{"formula": "ordered MgS₀.₅Se₀.₅", "sg": "P3m1", "case": "pressurized to 4 GPa", "xc": "HSE06@PBE", "calculated minimum direct band gap [eV]": 4.007}
{"formula": "TiCoAgAl", "sg": "P4mm", "xc": "EAM (force field)", "remark": "doubtful: it relaxed to a cell whose proportions differ from the given one's by over 8%", "bulk modulus B [GPa]": 108}
{"formula": "MnFe3Co4", "sg": "Cm", "case": "+1.6% biaxial strain in the (001) plane", "xc": "PBEsol", "cell parameter a [Å]": 4.925, "length of lattice vector b [Å]": 8.020, "lattice constant c [Å]": 4.817, "density [g/cc]": 8.527, "average nearest-neighbor distance [Å]": 2.401, "shortest Fe nearest-neighbour distance [Å]": 2.405}
{"formula": "LaYSc₂O₆", "sg": "P4/mmm", "xc": "r2SCAN", "formation energy per atom [eV/atom]": -3.5}
{"formula": "scandium tantalate", "sg": "Cmmm", "case": "ε_biax = -3.6% in the (001) plane, all other strains zero", "xc": "PBE", "remark": "without LO-TO splitting", "highest optical phonon frequency at Γ [cm-1]": 881}
{"formula": "La₃Sc₃Tl₂C₂", "sg": "P4̄m2", "case": "biaxially strained by -1.5% in the (001) plane", "xc": "PBEsol", "εzz (z normal to the (001) plane) [%]": 0.866}
{"formula": "ordered W₀.₅Mo₀.₅S₂", "case": "2D sheet, uniaxially strained in-plane by +1%, normal to a shortest lattice vector", "xc": "PBEsol", "IP [eV]": 5.9}
{"formula": "SrGeS₃", "sg": "R32", "xc": "PBEsol", "remark": "doubtful: it includes the strain energy of another functional's geometry", "formation energy per atom [eV/atom]": -0.8}
{"formula": "Cd₆S₃Se₂Te", "sg": "Cm", "xc": "r2SCAN", "remark": "doubtful: it includes the strain energy of another functional's geometry", "formation energy per atom [eV/atom]": -0.7}
{"formula": "SiGe", "sg": "P63/mmc", "xc": "SevenNet-l3i5 (machine-learned potential)", "arithmetic mean of the Voigt and Reuss shear moduli [GPa]": 22.37, "E_VRH [GPa]": 61.85, "energy relative to the Cm phase [meV atom⁻¹]": 253.5}
{"formula": "PdNiSi", "sg": "P3m1", "xc": "PBE", "formation energy per atom [eV/atom]": -0.5}
{"formula": "W2MoO9", "sg": "Cmmm", "case": "+2.4% uniaxial strain along [010], other dimensions held", "xc": "PBEsol", "average nearest-neighbor distance [Å]": 1.910, "shortest W nearest-neighbour distance [Å]": 1.901, "longest W–neighbour distance in the first coordination sphere [Å]": 1.933}
{"formula": "C₃Si", "sg": "P4̄m2", "xc": "GFN1-xTB (tight binding)", "calculated minimum direct band gap [eV]": 3.255}
{"formula": "Li₂Ta₂P₃Cl₃", "sg": "Amm2", "xc": "WC", "formation energy per atom [eV/atom]": -0.8}
{"formula": "Au₃Sn", "sg": "P6̄m2", "xc": "LDA", "cell parameter a [Å]": 3.007, "lattice constant c [Å]": 9.459, "density [g/cc]": 15.91, "average nearest-neighbor distance [Å]": 2.896, "shortest Sn nearest-neighbour distance [Å]": 3.007, "longest Sn–neighbour distance in the first coordination sphere [Å]": 3.009}
{"formula": "NbVZn₆", "sg": "P4/mmm", "xc": "PBE", "calculated band gap Eg [eV]": 0.0}
{"formula": "ordered Ba₀.₅Sr₀.₅Zr₀.₅Ti₀.₅O₃", "sg": "F4̄3m", "xc": "MACE-MPA-0 (machine-learned potential)", "V/N [Å³/atom]": 14}
{"formula": "AuBr", "sg": "P42/ncm", "xc": "PBE", "electron effective mass [m0]": 0.73}
{"formula": "4H-ZnS", "sg": "P63mc", "case": "+3% biaxial strain in the (0001) plane", "xc": "TPSS", "calculated band gap Eg [eV]": 2.1, "experiment": "unstrained ZnS (4H, P63mc): band gap = 3.85 eV"}
{"formula": "La₂YAlO₆", "sg": "C2/m", "xc": "SevenNet-0 (machine-learned potential)", "formation energy per atom [eV/atom]": -3.4}
{"formula": "rutile GeO2", "sg": "P42/mnm", "case": "on the lattice of VO2", "xc": "PBEsol", "arithmetic mean of the Voigt and Reuss shear moduli [GPa]": 122.9, "E_VRH [GPa]": 303.8, "single-crystal elastic constant C11 [GPa]": 231.1, "single-crystal elastic constant C12 [GPa]": 120.1, "single-crystal elastic constant C13 [GPa]": 147.5, "experiment": "unstrained GeO2 (P42/mnm): C12 = 188.2 GPa (single crystal, ultrasonics), C13 = 187.4 GPa (single crystal, ultrasonics); unstrained GeO2 (rutile structure, P42/mnm): C11 = 337.2 GPa (298 K); unstrained GeO2 (tetragonal, P42/mnm): shear modulus = 150 GPa, Young's modulus = 378 GPa (isotropic average)"}
{"formula": "HfW₃O₈", "sg": "C2/m", "xc": "revPBE", "near-Fermi-level density of states (DOS, window half-width ≈ 0.4 eV) [states/eV per atom]": 0.440}
{"formula": "nickel diantimonide", "sg": "Pnnm", "case": "biaxially strained by -0.8% in the (010) plane", "xc": "PET-MAD-S 1.6 (machine-learned potential)", "strain energy [meV atom⁻¹]": 1.407, "direction-averaged in-plane stress σip (positive for tension) [GPa]": -1.311}
{"formula": "CaAgCrF₆", "sg": "P3̄1c", "xc": "r2SCAN", "magnetic moment per atom [μB/atom]": 0.3}
{"formula": "wurtzite AlP", "sg": "P63mc", "case": "at 1 GPa", "xc": "GFN1-xTB (tight binding)", "V/N [Å³/atom]": 21}
{"formula": "spinel magnesium indium sulfide", "xc": "PBEsol", "calculated band gap Eg [eV]": 1.7}
{"formula": "WRu₄Ir", "sg": "Amm2", "xc": "WC", "near-Fermi-level density of states (DOS, window half-width ≈ 0.2 eV) [states/eV per atom]": 0.821}
{"formula": "Sc₄In₃N₇", "sg": "R3̄m", "case": "R3̄m configuration, 14% heteroatomic pairs", "xc": "vdW-DF", "configurational energy relative to the ordered R3̄m structure containing 29% unlike pairs [meV atom⁻¹]": -5.678}
{"formula": "HfZr2TiS8", "sg": "Pmm2", "xc": "PBEsol", "maximum spin magnetic moment on a single atom [μ_B]": 0.197}
{"formula": "Co₃IrSi₄", "sg": "R3", "xc": "r2SCAN", "remark": "doubtful: it includes the strain energy of another functional's geometry", "formation energy per atom [eV/atom]": -0.5}
{"formula": "AgAl₃", "sg": "I4/mmm", "xc": "EAM (force field)", "V/N [Å³/atom]": 17}
{"formula": "cadmium thiogallate", "sg": "Fd3̄m", "xc": "PET-MAD-S 1.6+D3(BJ) (machine-learned potential)", "aggregate compressional wave velocity VP [km/s]": 5.163, "shear sound speed (polycrystalline) [km/s]": 2.429, "Debye characteristic temperature from elastic data [K]": 300.7, "experiment": "CdGa2S4 (phase not stated): Debye temperature = 394 K (100 K, calorimetric, effective value from heat capacity at the stated temperature)"}